Simulation summary

Within DFT (r2SCAN), ZrGa₂Al intermetallic (I4/mmm) is found to have an E_form of -0.56 eV atom⁻¹.
Within DFT (r2SCAN), scandium ruthenium antimonide (ScRuSb) (R-3m) is found to have an E_form of -0.63 eV atom⁻¹.
CaAuZn2P2 (P63/mmc) was studied in r2SCAN+rVV10, where its E_form equals -0.62 eV atom⁻¹.
NaAu3Bi2 (P3m1) was studied in DFT-PBE, where its E_form equals -0.11 eV atom⁻¹.
Within DFT (r2SCAN), chalcopyrite ZnGeN₂ is found to have an E_form of -0.33 eV atom⁻¹.
Within r2SCAN+U+rVV10, LaCrO3 (R-3c) is found to have an E_form of -3.22 eV atom⁻¹. As measured, LaCrO3 (Pnma) has a formation enthalpy of -1536 kJ/mol (298.15 K, from solid-state cell emf measured at 875-1175 K).
lutetium nickel iridium boride (LuNiIrB) (P3₂12) was studied in DFT (r2SCAN), where its E_form equals -0.72 eV atom⁻¹.
lanthanum silver hydride (LaAgH₂) (Cmcm) was studied in DFT (r2SCAN), where its E_form equals -0.44 eV atom⁻¹.
Within DFT (r2SCAN), AlB2-type TiB₂ (P6/mmm) is found to have an E_form of -1.12 eV atom⁻¹. In experiments on it, the formation enthalpy is -323.6 kJ/mol, or -1.118 eV/atom (298 K, oxygen bomb calorimetry).
Within DFT (r2SCAN), lanthanum rhenium nitride (LaReN₂) (P4/mmm) is found to have an E_form of -1.06 eV atom⁻¹.
Be1 F6 Si1 (R-3) was studied in r2SCAN+rVV10, where its E_form equals -3.38 eV atom⁻¹.
Within DFT (r2SCAN), LiBa4B3N6 (Im-3m) is found to have an E_form of -1.17 eV atom⁻¹.
MgGa2Te4 (I-4) was studied in rev-vdW-DF2, where its E_form equals -0.46 eV atom⁻¹.
strontium gold silicide (Sr₂AuSi₃) (Fmmm) was studied in DFT (r2SCAN), where its E_form equals -0.69 eV atom⁻¹.
calcium gallium hydride (Ca₂GaH₂) (I4/mmm) was studied in r2SCAN+rVV10, where its E_form equals -0.54 eV atom⁻¹.
Within r2SCAN+rVV10, cesium nickel chloride (Cs₂NiCl₆) (Fm-3m) is found to have an E_form of -1.52 eV atom⁻¹.